Simulation summary

trigonal VPtSSe<sub>3</sub> in P3m1, [1-100]–[0001] shear strain: +3% / HSE06 / calculated electronic band gap 0.00 eV
hexagonal CdSe (cadmium selenide) in P-6m2 / r²SCAN+D3(BJ) / density of states within about 0.4 eV of the Fermi energy 0.243 states/eV per atom / energy relative to wurtzite 292.3 meV/atom
α-PbO2-type magnesium hydride, (001) plane strained biaxially by +2% / vdW-DF-cx (remark: doubtful) / hole eff. mass (directional harmonic avg.) 1.039 m_0
trigonal TiSiC<sub>2</sub> in P3m1 / PW91 (remark: doubtful: it includes the strain energy of another functional's geometry) / ΔH<sub>f</sub> -0.18 eV atom⁻¹
AlB2N2P in Cm, +0.5% biaxial strain in the (001) plane / PET-OMat-S+D3(BJ) (machine-learned potential) / average volume per atom 11.2 Å^3/atom
rhombohedral AlBN<sub>2</sub> in R3m, (0001) plane strained biaxially by -1% / PBE / average volume per atom 8.2 Å^3/atom
BaSr2Ti3O9 in P-3m1, +1.5% biaxial strain in the (0001) plane / SevenNet-l3i5 (machine-learned potential) / strain energy per atom 5.823 meV/atom / average in-plane stress (tensile positive) 4.865 GPa
monoclinic PbZn<sub>3</sub>Se<sub>2</sub>Te<sub>2</sub> in Cm, (010) plane strained biaxially by +2.4% / HSE06@PBE / calculated electronic band gap 1.52 eV
NiAs-type nickel antimonide, (0001) plane strained biaxially by +1% / PBEsol / relative change in the (0001) interplanar spacing -0.884 %
WMoS4 in P-6m2 / rev-vdW-DF2 / average volume per atom 18.1 Å^3/atom
tetragonal Ta<sub>2</sub>Nb<sub>2</sub>CuAgAl<sub>10</sub> in I4/mmm, (001) plane strained biaxially by +1% / PW91 (remark: doubtful: the average over energy may be far from the value at the Fermi level itself, and can even change the other way) / density of states within about 0.4 eV of the Fermi energy 0.582 states/eV per atom
SnSi3O8 in Cmmm, -1.6% uniaxial strain along [001] / LDA / unit-cell parameter a 6.038 Å / lattice parameter b 6.191 Å / lattice parameter c 5.550 Å / mass density 5.298 g/cm3 / nearest-neighbor distance averaged over all atoms 1.792 Å / shortest bond length from Sn to its first coordination sphere 1.967 Å
tetragonal Pb<sub>2</sub>HfTiO<sub>6</sub> in P4/mmm, at a pressure of 20 GPa / PBEsol / average volume per atom 11.9 Å^3/atom
monoclinic TiNbAl<sub>6</sub> in C2/m, (100) plane strained biaxially by -1% / WC / calculated electronic band gap 0.00 eV
TiVSnS<sub>6</sub>, 2D form / r²SCAN+rVV10 / work function Φ 6.00 eV
orthorhombic ZnFeGaO<sub>4</sub> in Imma / PBE+U / magnetization M 0.00 μ_B/atom
monoclinic Mg<sub>4</sub>HfZrO<sub>8</sub> in C2/m, same cell size and shape as Mg<sub>4</sub>HfTiO<sub>8</sub> / rVV10 (remark: doubtful) / hole eff. mass (directional harmonic avg.) 1.537 m_0
cobalt pentlandite (Co<sub>9</sub>S<sub>8</sub>) / PET-OMat-S (machine-learned potential) / average volume per atom 14.0 Å^3/atom [measured: volume = 14.39 Å³/atom (diffraction)]
orthorhombic AlNbO<sub>4</sub> (aluminum niobate) in Cmmm, (001) plane strained biaxially by +2% / PBE / average electron effective mass 0.82 m_0
WMoO6 in P4/mmm, at 10 GPa / PET-MAD-S 1.6 (machine-learned potential) / average volume per atom 13.1 Å^3/atom
trigonal TaReSe<sub>4</sub> in P-3m1, at a pressure of 6 GPa / rev-vdW-DF2 / average volume per atom 19.2 Å^3/atom
SnGeO2 in P4mm / rev-vdW-DF2 / unit-cell parameter a 3.724 Å / lattice parameter c 4.616 Å / mass density 5.794 g/cm3 / nearest-neighbor distance averaged over all atoms 2.136 Å
orthorhombic RuIr<sub>2</sub>NbO<sub>8</sub> in Cmm2, (001) plane strained biaxially by +0.5% / SevenNet-l3i5 (machine-learned potential) / average volume per atom 11.3 Å^3/atom
rhombohedral CdHgSSe in R3m, (0001) plane strained biaxially by -4.5% / PBEsol / average volume per atom 25.5 Å^3/atom